Computed values

* trigonal WMo₃S₆Se₂ (#156), neutral Mo vacancy (site 1 of 3), 36-atom cell, from the pure elements: DFT (PBE) (remark: doubtful: it includes the strain energy of another functional's geometry) formation energy 6.64 eV
* rhombohedral MgZnSe₂ (#160), (11-20)-oriented surface, 16.6 Å film: HSE06@PBE computed VBM–CBM gap 2.83 eV
* chalcopyrite copper thiogallate (#122), Si replacing Ga, 1 in 8: DFT (PBEsol) unit-cell parameter a 5.312 Å, lattice parameter c 10.56 Å, mean dopant–neighbour distance over the 4 closest atoms 2.286 Å, lattice volume change on a per-atom basis 0.198 %
* tetragonal niobium monoarsenide (#109): DFT (r2SCAN) computed VBM–CBM gap 0.00 eV; vs experiment: band gap = 0 eV (a metal, no gap)
* hexagonal LuYIr₆C₄ (#191): RPBE average volume per atom 13.3 Å^3/atom
* monoclinic GeSiO₄ (#7), (010)-oriented surface, 21.4 Å film: DFT (PBE) surface energy σ 1.37 J/m²
* tetragonal BaCoNiAs₂ (#119), (100)-oriented surface, 7.9 Å film: DFT (PBEsol) mean distance to the closest neighbouring atom 2.471 Å, z_max − z_min of the slab's atomic positions 6.284 Å, shortest interatomic distance 2.227 Å
* rhombohedral dialuminum trisulfide (#167), (0001)-oriented surface, 10.9 Å film: WC valence band maximum below the vacuum level 7.25 eV
* trigonal Pb₂Sb₃AsO₁₂ (#149): DFT (PBEsol) (remark: doubtful: the cell and its end members may not have kept one structure) ΔH_mix relative to PbAs₂O₆ (P-31m) and PbSb₂O₆ (P-31m) 13.85 meV/atom
* D023 ZrAl3 (I4/mmm), neutral Zr-on-Al antisite (site 2 of 3), 32-atom cell, Zr-rich: DFT (PBEsol) formation energy 0.21 eV
* B20 MnSi (P213), Zn substituting for Si, 25% Zn: DFT (PBEsol) N(E) within ~0.4 eV of EF 0.792 states/eV per atom, spin polarization P close to the Fermi level -7.91 %, net spin magnetic moment per cell 5.156 μB, largest local spin magnetic moment μ_spin 1.374 μB
* In3Ga2P3As2 (Imm2), (010) surface, 8.1 Å film: DFT-LDA valence band maximum below the vacuum level 5.16 eV
* monoclinic Sb₄SSe₂Te₃ (#8), nanosheet, 1 layer: HSE06@PBE (remark: doubtful) valence band maximum below the vacuum level 5.04 eV
* orthorhombic ScInN₂ (#59): WC (remark: doubtful) orientationally averaged effective hole mass (harmonic average) 0.581 m₀
* trigonal Hf₃TaNb₂N₆ (#156), neutral Nb vacancy (site 2 of 2), 48-atom cell: DFT (r2SCAN) N(E) within ~0.4 eV of EF 0.318 states/eV per atom
* monoclinic GeSi₂N₄ (#6), Ce replacing Si (site 3 of 4), 1 in 8: HSE06+D3(BJ) computed width of the largest electronic gap close to EF 3.059 eV, computed energy separation between the highest filled and lowest empty states 3.059 eV
* InSb₃Te₆, nanosheet: PBE+D3 computed width of the largest electronic gap close to EF 0.259 eV, computed energy separation between the highest filled and lowest empty states 0.259 eV
* rhombohedral InBP₂ (#160), Ti replacing In, 1 in 7: PET-OMat-S (machine-learned potential) energy of substitution -2.45 eV
* InGa5As2P4 (P1): DFT (PBEsol) crystal density 4.701 g/cm^3, mean distance to the closest neighbouring atom 2.383 Å, unit-cell parameter a 6.480 Å, lattice parameter b 6.806 Å, lattice parameter c 6.814 Å, average distance between Ga and its 4 nearest neighbours 2.392 Å
* monoclinic Ga₆N₅P (#8), neutral Ga vacancy (site 2 of 6), 24-atom cell: HSEsol (remark: doubtful: the moment doesn't fit the electron count, so bands are partly filled on this k-mesh) computed width of the largest electronic gap close to EF 0.309 eV, computed energy separation between the highest filled and lowest empty states 0.000 eV, net spin magnetic moment per cell 2 μB, largest local spin magnetic moment μ_spin 0.497 μB
* tetragonal Ga₃NAs₂ (#119), (100)-oriented surface, 3.8 Å film: RPBE electron affinity 4.14 eV
* tetragonal V₂CN (#123): DFT (PBE) unit-cell parameter a 2.925 Å, lattice parameter c 4.140 Å, crystal density 5.996 g/cm^3, mean distance to the closest neighbouring atom 2.068 Å, shortest interatomic distance 2.068 Å
* monoclinic Ta₂NbAl₉ (#12): MS2 N(E) within ~0.4 eV of EF 0.154 states/eV per atom
* orthorhombic TiSnS₄ (#74), (110)-oriented surface, 7.6 Å film: DFT (PBE) mean distance to the closest neighbouring atom 2.402 Å, z_max − z_min of the slab's atomic positions 5.780 Å, shortest interatomic distance 2.315 Å